DFT results

CsCl-type ruthenium aluminide (at 10 GPa) was studied in r²SCAN, where its mean atomic volume equals 12.7 Å3/atom. Measurements on RuAl (Pm-3m) at ambient pressure find a volume of 13.39 Å³/atom (diffraction).

PdIn (Pm-3m) was studied in PBEsol, where its DOS near EF (about ±0.2 eV) equals 0.343 states/eV per atom, its Fermi-surface average of vF equals 10.15 10⁵ m/s, its modulus of rigidity (Hill average) equals 33.87 GPa, its VRH Young's modulus equals 93.95 GPa, its C11 equals 159.1 GPa and its C12 equals 128.2 GPa.